First-principles data

[DFT (PBE)] barium manganese silicide (BaMnSi) (space group P2₁3): mean atomic volume = 26.0 Å3/atom
[EV93] Fe-Pd compound Fe₂Pd₅ (space group C2/c), -2.4% uniaxial strain along [010]: mean density of states in a window of roughly ±0.4 eV centred on E_F = 0.780 states/eV per atom, spin polarization ratio near the Fermi energy = -60.58 %, maximum site-projected spin moment = 3.214 μ_B
[r2SCAN meta-GGA] Y-Rh-Pt compound Y₄Rh₃Pt (space group P4/mmm), +2% biaxial strain in the (110) plane (remark: doubtful): energy relative to the unstrained structure = 7.765 meV atom⁻¹
[DFT (PBEsol)] rubidium copper calcium sulfide (RbCuCaS₂) (space group Cmme): reciprocal of the direction-averaged inverse hole effective mass = 1.776 m_0
[MS2] cesium ruthenium iodide (Cs₂RuI₆) (space group Fm3̄m), on the lattice of Rb2RuI6: net spin moment = 0.22 μ_B/atom
[DFT (PBEsol)] B₂BiO₇PbSb (space group R3): mean atomic volume = 13.4 Å3/atom
[BEEF-vdW] Nd-Ni-Al compound NdNiAl₂ (space group Cmcm): mean density of states in a window of roughly ±0.2 eV centred on E_F = 1.103 states/eV per atom, spin polarization ratio near the Fermi energy = 48.79 %, maximum site-projected spin moment = 3.219 μ_B
[r2SCAN meta-GGA] Os-Pt-Ni compound OsPt₄Ni₃ (space group I4/mmm): mean atomic volume = 13.5 Å3/atom
[DFT (PBEsol)] As₄GaIn₅P₂ (space group P4mm), at 3 GPa: mean atomic volume = 20.5 Å3/atom
[DFT-LDA] Ni2Au (space group P-3m1): mean atomic volume = 12.7 Å3/atom
[HSE06+D3(BJ)] S₂Se₄V₂W (space group P3m1), +3% shear strain between [11-20] and [1-100]: calculated band gap = 0.69 eV
[HSE12s] Ti3Mo5 (space group P4/mmm): calculated band gap = 0.00 eV
[BEEF-vdW] potassium manganese bismuth chloride (KMnBiCl₆) (space group P312), spins alternating (10-10) planes (remark: doubtful: it includes the strain energy of another functional's geometry): total energy relative to the ferromagnetically initialized calculation = -1.92 meV per Mn atom
[r2SCAN meta-GGA] CInSSc (space group P2/m), +0.5% uniaxial strain along [001]: distance from S to its farthest first-shell neighbor = 2.808 angstrom, mean transverse strain ε_trans = -0.134 %
[PET-OMat-S (machine-learned potential)] Nb-Ag compound NbAg₄ (space group C2/m): bulk modulus K = 111 GPa
[DFT (PBEsol)] plutonium cobalt carbide (PuCoC₂) (space group Amm2), +2.25% biaxial strain in the (001) plane: mean density of states in a window of roughly ±0.2 eV centred on E_F = 1.812 states/eV per atom, Fermi velocity averaged over the Fermi surface = 0.801 10⁵ m/s, spin polarization ratio near the Fermi energy = 86.36 %, maximum site-projected spin moment = 4.377 μ_B, energy relative to the unstrained structure = 9.379 meV atom⁻¹, mean in-plane stress (negative in compression) = 5.566 GPa
[evGW0@r2SCAN] F₆K₂NNa (space group Fm3̄m): calculated band gap = 6.22 eV
[DFT (PBEsol)] AsCaMgPSr (space group Cmc2₁), +3.6% biaxial strain in the (100) plane, other dimensions held: CBM effective mass = 0.36 m_0
[DFT-LDA] Sc-Mn-Al compound ScMn₂Al₅ (space group I4/mmm), +1.6% biaxial strain in the (001) plane: mean density of states in a window of roughly ±0.4 eV centred on E_F = 0.512 states/eV per atom, maximum site-projected spin moment = 2.310 μ_B
[r2SCAN meta-GGA] Al₄S₂Se₃ (space group C2/m): mean density of states in a window of roughly ±0.2 eV centred on E_F = 0.209 states/eV per atom
[SCAN] titanium tin sulfide (TiSnS₄) (space group P2/m) (remark: doubtful: it includes the strain energy of another functional's geometry): formation energy per atom = -0.92 eV per atom
[DFT (PBEsol)] copper indium antimonide (CuIn₆Sb₂) (space group P6̄2m): formation energy per atom = 0.03 eV per atom
[WC] niobium vanadium carbide (NbV₂C) (space group Cmcm) (remark: doubtful: it includes the strain energy of another functional's geometry): formation energy per atom = -0.42 eV per atom
[HISS] scandium bismuth telluride (ScBiTe) (space group P4/nmm): mean atomic volume = 26.9 Å3/atom
[HSE06+D3] C10H14O4Pt (space group P-1), -2.4% biaxial strain in the (001) plane: calculated minimum direct energy gap = 3.643 eV, energy relative to the unstrained structure = 1.629 meV atom⁻¹, mean in-plane stress (negative in compression) = -0.896 GPa
[rVV10] C₂₀H₁₀N₄Se₂ (space group P1̄): mean density of states in a window of roughly ±0.4 eV centred on E_F = 0.065 states/eV per atom
[PET-OMat-S (machine-learned potential)] Co-Au-In compound CoAu₂In₂ (space group P3̄m1): elastic stiffness c11 = 84.57 GPa, elastic stiffness c12 = 82.71 GPa, elastic stiffness c13 = 50.27 GPa, elastic stiffness c33 = 116.6 GPa, elastic stiffness c44 = 16.39 GPa
[r2SCAN meta-GGA] wurtzite CdO (space group P63mc), started as wurtzite: bulk modulus K = 101 GPa [experiment: CdO (Fm-3m): bulk modulus 147 GPa (powder, high-pressure X-ray diffraction)]
[DFT (PBEsol)] ytterbium yttrium oxide (YbYO₄) (space group Cm) (remark: 4f levels left out): calculated band gap = 3.75 eV
[rev-vdW-DF2] Zr3Br2Cl4 (space group P3m1): mean atomic volume = 23.1 Å3/atom
[DFT (PBEsol)] aluminum hafnium niobium oxide (AlHf₂NbO₈) (space group I4̄m2), -2.4% biaxial strain in the (001) plane: optical transition energy (median) = 8.151 eV, energy relative to the unstrained structure = 17.03 meV atom⁻¹, mean in-plane stress (negative in compression) = -9.467 GPa
[HSE06 hybrid DFT] iron tin fluoride (Fe₇Sn₇F₃₄) (space group C2/m) (remark: not the ground state): maximum site-projected spin moment = 4.216 μ_B